First-principles data

We ran GGA-PBE on wurtz-stannite Li2CdSnS4 and found that its electron effective mass m* is 0.27 m0.
When δ-niobium(III) nitride is calculated with r²SCAN, the atomic volume is 11 Å³ per atom. Experiment gives NbN (Fm-3m) a volume of 10.50 Å³/atom (diffraction).
We ran PET-OMat-S+D3(BJ) (machine-learned potential) on ordered GaSe0.75S0.25 (P3m1) (+1% biaxial strain parallel to (0001)) and found that its strain energy per atom is 1.697 meV per atom and its avg. in-plane stress (+ = tension) is 1.124 GPa.
We ran GGA-PBEsol on AgCuAu2Sn2 (Immm) and found that its density of electronic states g(E) within roughly 0.2 eV on either side of the Fermi level is 0.359 states/eV per atom.